formula, symmetry, case, method, remark, electron affinity (EA) [eV], experiment
Cs2LiFeCl6, -, "(110) slab, about 14 Å thick", HSE, not the ground state, 5.01, -
Ga3Al2P5, No. 44, "(010) facet, 9.6 Å film", PBEsol+D3(BJ), -, 4.70, -
fluorite-type RaF2, -, "(110) facet, 6.7 Å film", r²SCAN, -, 0.54, -
wurtzite CdTe, -, "(10-10) facet, 7.9 Å film", PBE0@PBE, -, 3.37, CdTe (F-43m): electron affinity = 4.5 eV (300 K)
SrCaGe, P4/nmm, "(100) surface, 22.0 Å film", r²SCAN, -, 2.42, -
BaCrO4, No. 63, "(001) facet, 7.9 Å film", TASK, -, 3.75, -
CdZn2O3, No. 9, "(010) facet, 10.1 Å film", BEEF-vdW, -, 4.97, -
In3AlN2As2, No. 8, "(010) facet, 9.1 Å film", r²SCAN+rVV10, -, 4.69, -
CuAlSeTe, No. 9, "(010) facet, 16.3 Å film", BLYP, -, 3.46, -
HfPt4S2Se8, No. 8, "nanosheet, 1 layer", rVV10, -, 4.84, -
Pb5S3SeTe, Imm2, "(100) surface, 8.5 Å film", r²SCAN, -, 3.47, -
Cd3S2Se, Cc, "(010) surface, 10.9 Å film", r²SCAN, -, 4.35, -
LaPTe, No. 62, "(010) facet, 8.0 Å film", HSE, -, 4.30, -
Cd2ZnS3, No. 31, "(010) facet, 12.1 Å film", HSE03, -, 3.93, -
CuGeAsSe, R3m, "(11-20) surface, 3.9 Å film", GGA-PBEsol, -, 4.30, -
YHBrI, -, "neutral H-site vacancy in a sheet, 36-atom cell", r²SCAN+rVV10, doubtful, 3.31, -
SnSe, No. 11, "nanosheet, 1 layer", HISS, "doubtful: the cells may differ in a second way, such as a distortion that only some of them made, so their differences needn't come from the stated change", 3.16, "SnSe (orthorhombic (GeS-type, Pnma)): electron affinity = 4.03 eV ((100) face, photoemission plus optical absorption)"
InGaSTe, -, nanosheet, GGA-PBEsol, doubtful, 4.44, -
SnGe2, No. 141, "(001) facet, 4.5 Å film, hydrogen-capped", GGA-PBEsol, -, 3.09, -
YScIn2N4, P4mm, "(110) surface, 4.7 Å film", HSE12s, -, 2.64, -
NaLiSeO4, I-4, "(100) surface, 7.9 Å film", HSE, -, 2.80, -
InAl3As3Sb, No. 156, "(11-20) facet, 10.4 Å film", N12-SX, -, 3.53, -
BiInSb2Se6, No. 8, "nanosheet, 2 layers", SCAN+rVV10, doubtful, 4.72, -
B1 PbTe, -, "(110) facet, 13.7 Å film", DFT-LDA, -, 4.25, PbTe (Fm-3m): electron affinity = 4.7 eV
BaLaS2F, No. 129, "(100) facet, 8.3 Å film", r²SCAN+SOC, -, 3.38, -
NaLiTe, Pnma, "(001) surface, 8.3 Å film", GGA-PBEsol, -, 1.91, -
Rb2OsF6, No. 225, "(110) facet, 12.2 Å film", r²SCAN+D3(BJ)-ATM, -, 4.31, -
MgSc2SnO6, P-3m1, "(10-10) surface, 11.6 Å film", DFT-LDA, -, 4.20, -
HgTeSe2, -, sheet, r²SCAN, -, 3.83, -
V2AgO6, No. 2, "(100) facet, 13.8 Å film", HSE, doubtful, 6.20, -
Cd3Zn2S2Te3, No. 160, "(11-20) facet, 4.3 Å film", HSE12s, -, 3.14, -
GeS2, Fdd2, "(010) surface, 15.0 Å film", GGA-PBEsol, -, 4.49, -